DFT results

Within PET-OMAD-S (machine-learned potential), Sc3C2 in R-3c, #167 (remark: without LO-TO splitting) is found to have an ω_max(Γ) of 580 cm⁻¹.
B3P2Sb in Imm2 (at 4 GPa) was studied in r²SCAN (remark: without LO-TO splitting), where its ω_max(Γ) equals 817 cm⁻¹.
Within GGA-PBEsol, Mg3CuAl3Si2 in P-62m, #189 (remark: without LO-TO splitting) is found to have an ω_max(Γ) of 343 cm⁻¹.
Hg2ZnSeTe2 in Imm2, #44 (at 3 GPa) was studied in Stillinger-Weber (force field) (remark: without LO-TO splitting), where its ω_max(Γ) equals 309 cm⁻¹.
Within r²SCAN, TiAg in Pm-3m (remark: without LO-TO splitting) is found to have an ω_max(Γ) of 186 cm⁻¹.
AuCdI3 in C2/m was studied in rVV10 (remark: without LO-TO splitting), where its ω_max(Γ) equals 134 cm⁻¹.
Within LDA, L12 Pd3Sn (+3% biaxial strain in the (110) plane) (remark: without LO-TO splitting) is found to have an ω_max(Γ) of 215 cm⁻¹.
Within HSEsol, Ga3NSb2 in I-4m2, #119 (remark: without LO-TO splitting) is found to have an ω_max(Γ) of 390 cm⁻¹.
Within GGA-PBEsol, ScInAlN3 in P3m1 (remark: without LO-TO splitting) is found to have an ω_max(Γ) of 664 cm⁻¹.
BeZn2STe2 in P63mc (+1.5% biaxial strain in the (11-20) plane) was studied in HSE (remark: without LO-TO splitting), where its ω_max(Γ) equals 572 cm⁻¹.
yttrium indium oxide (YInO3) in Pnma, #62 (at 6 GPa) was studied in r2SCAN+D3(BJ)-ATM (remark: without LO-TO splitting), where its ω_max(Γ) equals 659 cm⁻¹. In experiments on YInO3 (P63cm) at ambient pressure, the highest zone-centre phonon is 611 cm⁻¹ (powder, 295 K, Raman).
Within r²SCAN, MgCu2Te2 in R-3m, #166 (remark: without LO-TO splitting) is found to have an ω_max(Γ) of 278 cm⁻¹.
Within SevenNet-l3i5 (machine-learned potential), TaW3N4 in Cmm2, #35 (remark: without LO-TO splitting) is found to have an ω_max(Γ) of 581 cm⁻¹.
Within GGA-PBEsol, pyrite-type zinc peroxide (remark: without LO-TO splitting) is found to have an ω_max(Γ) of 869 cm⁻¹.
Within GGA-PBEsol, Mg4IrRhGe2 in P-6m2 (remark: without LO-TO splitting) is found to have an ω_max(Γ) of 315 cm⁻¹.
Within GGA-PBEsol, SnPbGe4 in Imm2, #44 (+2.25% shear strain between [010] and [100]) (remark: without LO-TO splitting) is found to have an ω_max(Γ) of 268 cm⁻¹.